Computed values

1. MgSr (Pm3̄m, no. 221): MACE-MPA-0 (machine-learned potential) longitudinal sound velocity vl (polycrystalline) 3.899 km s⁻¹, polycrystalline shear wave velocity 2.341 km s⁻¹, elastic Debye temperature θD 232.1 K
2. C₁₀H₁₈ (P2₁/c, no. 14), at 1 GPa: r2SCAN+D3(BJ) volume per atom 6.7 Å^3/atom [observed: C10H18 (P21/c) at ambient pressure: volume = 8.67 Å³/atom (150 K, diffraction)]
3. PbPr₂Sc₂O₇ (I4/mmm, no. 139), at 6 GPa: DFT (PBEsol) electronic density of states near the Fermi level (within about 0.4 eV) 0.985 states/eV per atom, spin polarization ratio near the Fermi energy 97.73 %, highest spin magnetic moment among all atomic sites 1.864 μ_B
4. Pt₃Cd₇ (Im3̄m, no. 229): DFT (r2SCAN) volume per atom 21.3 Å^3/atom
5. CaMnAsH (P4/nmm, no. 129): PET-OMat-S (machine-learned potential) E_f -0.62 eV/atom
6. C5H4N2Se2 (P21/m): rVV10 (remark: without LO-TO splitting) ω_max(Γ) 3150 cm^-1
7. C₈O₄Te₂ (Pnnm, no. 58), +1% biaxial strain in the (001) plane: HSE06+D3 (remark: without LO-TO splitting) ω_max(Γ) 1900 cm^-1
8. SbInPAs (R3m, no. 160): LDA+SOC electronic density of states near the Fermi level (within about 0.2 eV) 0.176 states/eV per atom, Fermi velocity averaged over the Fermi surface 3.862 10⁵ m/s
9. Ti₂WSi₃C₆ (P3m1, no. 156), on the lattice of Hf2WSi3C6: DFT (PBEsol) electronic density of states near the Fermi level (within about 0.4 eV) 0.261 states/eV per atom
10. Ti₂IrGa₃ (R3̄m, no. 166): DFT (PBEsol) electronic density of states near the Fermi level (within about 0.2 eV) 0.704 states/eV per atom
11. LuBi (Pm-3m): DFT (r2SCAN) E_f -0.53 eV/atom
12. Nb₅Te₄ (I4/m, no. 87), +1.12% shear strain between [001] and [100]: DFT (PBEsol) electronic density of states near the Fermi level (within about 0.2 eV) 0.585 states/eV per atom, strain energy Es 0.567 meV/atom, τ 0.767 GPa
13. GaBN₂ (P3m1, no. 156), +1% biaxial strain in the (0001) plane: SCAN directionally averaged hole effective mass (harmonic mean) 0.648 m_0, strain energy Es 2.596 meV/atom, direction-averaged in-plane stress σip (positive for tension) 4.989 GPa
14. VCo₆Ge (P4/mmm, no. 123): DFT (PBEsol) length of lattice vector a 3.552 Å, cell length c 6.803 Å, mass per unit volume 9.230 g/cm3, mean NN distance 2.453 Å, smallest first-neighbour distance of cobalt 2.446 Å, largest Co–ligand distance in the first coordination shell 2.512 Å
15. InMoN₂ (R3̄m, no. 166): DFT (r2SCAN) electronic density of states near the Fermi level (within about 0.2 eV) 0.583 states/eV per atom, Fermi velocity averaged over the Fermi surface 3.894 10⁵ m/s
16. MgY₂Pd₃ (P4/mmm, no. 123): DFT (PBEsol) (remark: without LO-TO splitting) ω_max(Γ) 265 cm^-1
17. BaAgAlF₆ (P312, no. 149): DFT (LDA) calculated min. direct gap 2.821 eV
18. BaVAs₂O₈ (C2/m, no. 12), +1% biaxial strain in the (001) plane, other dimensions held: DFT (r2SCAN) mean NN distance 1.799 Å, smallest first-neighbour distance of vanadium 1.863 Å, largest V–ligand distance in the first coordination shell 1.961 Å
19. BaPtSn (P2₁3, no. 198): PET-OMat-S (machine-learned potential) E_f -0.82 eV/atom
20. CH3Cl (P21/c): HSE06+D3(BJ) calculated min. direct gap 6.880 eV, directionally averaged hole effective mass (harmonic mean) 2.883 m_0
21. double perovskite Sr₂AlTaO₆ (Fm3̄m, no. 225), +2% uniaxial strain along [110], other dimensions held: TPSSh calculated min. direct gap 4.494 eV, median photon energy hν for optical transitions 10.19 eV
22. Mg2MnPN4 (Fmm2): optB86b-vdW highest spin magnetic moment among all atomic sites 3.352 μ_B
23. RbHg₂ScTe₄ (I222, no. 23): DFT (r2SCAN) volume per atom 40.0 Å^3/atom
24. hexagonal U₃O₈: hybrid DFT (HSE06) (remark: doubtful: it includes the strain energy of another functional's geometry) E_f -3.40 eV/atom [observed: U3O8 (Amm2): formation enthalpy = -3536 kJ/mol (298 K, combustion calorimetry)]